TiSn2S6, free-standing 2D crystal, in-plane εxx = εyy = +1.5%
functional: HSE03
ionization potential: 6.94 eV

rock-salt zirconium(III) nitride
functional: CHGNet 0.3.0 (machine-learned potential)
bulk elastic modulus: 220 GPa
experiment: bulk modulus = 216 GPa (single crystal, from measured single-crystal elastic constants)